WN (I4/mmm, tetragonal) was studied in DFT (LDA), where its volume per atom equals 11.4 Å3/atom. Measurements on WN (P-6m2) find a volume of 10.23 Å³/atom (diffraction).